Computed values

We ran r2SCAN meta-GGA on a (001)-oriented surface of tetragonal PbZrO₄ (lead zirconium oxide) (space group I4₁/a) and found that its ionization energy is 7.45 eV.
We ran r2SCAN+DMFT at 600 K with a fixed double counting, paramagnetic on Li2Ni2Si (space group R-3m) and found that its paramagnet's gap by DMFT is 0.0 eV, its mass enhancement by DMFT is 1.16, its largest instantaneous local moment along one axis by DMFT is 0.92 μB and its paramagnet's largest lasting local moment along one axis by DMFT is 0.04 μB.
We ran r2SCAN+U on monoclinic CrF₃K and found that its volume is 14.6 Å³/atom. In the lab, it shows a volume of 14.55 Å³/atom (diffraction).
We ran HSE06 hybrid DFT on orthorhombic Mg₂O₅Te (space group Cmcm) and found that its calculated least direct gap is 4.17 eV.
We ran r2SCAN+rVV10 on NaLi2BP2O8 (space group P-1) and found that its bulk modulus is 71 GPa.
When monoclinic ScV₂O₆ (scandium vanadium oxide) (space group Cm) is calculated with r2SCAN+U, the calculated band gap is 0.99 eV.
When tetragonal Nb-Co compound Nb₂Co (space group I4/mcm) is calculated with r2SCAN+DMFT at 600 K with a fixed double counting, the magnetic ions' share of the states at the poorer edge of the gap by DMFT, taken as 0 if there is no gap or a wide band sets it is 0.00 %.
We ran r2SCAN+rVV10 on the (012) surface of Li2TeS3 (space group P21/c) and found that its surface energy is 0.35 J/m2.
We ran r2SCAN+rVV10 on BiInTe (space group P3m1) and found that its formation energy is -0.27 eV/atom.
We ran r2SCAN meta-GGA on hexagonal Al (space group P6/mmm) and found that its bulk modulus is 56 GPa. Measurements on Al (Fm-3m) find a bulk modulus of 75.5 GPa (293 K).
When orthorhombic Cd₂PtO₄ (cadmium platinum oxide) (space group Pbam) is calculated with an optimally tuned hybrid with spin-orbit coupling, the calculated band gap is 2.06 eV.
We ran the RPA on the spins' coupling (on r2SCAN+U's orbitals) on monoclinic TlMnF₄ (thallium manganese fluoride) (space group C2/c) and found that its lead of parallel spins by the RPA is 0.0 meV per magnetic atom.